First-principles data

α-GeTe (R3m), (11-20) surface, 12.5 Å film by PBEsol -> calculated band gap 0.54 eV; vs expt.: bulk GeTe (R3m): optical gap = 0.8 eV (crystalline, approximate absorption edge, probably Burstein-shifted above the true gap)
BN (F-43m) by PBE0@PBE -> calculated band gap 6.49 eV; vs expt.: band gap = 6.2 eV (zinc blende, soft x-ray emission spectroscopy)
thortveitite-type Sc2Si2O7 by GW (G0W0@PBEsol) -> calculated band gap 7.32 eV
wurtzite ZnS (P63mc), (10-10) surface plane, 13.0 Å slab by HSE06 -> calculated band gap 3.64 eV; vs expt.: bulk ZnS (2H, P63mc): band gap = 3.91 eV (2 K, gap at Gamma)